How well do first-principles methods describe C8H16Au2N8Pt (P-1)?

Volume
- calculated, r²SCAN+rVV10: 10.35 Å³/atom
- measured: 10.82 Å³/atom (90 K, diffraction)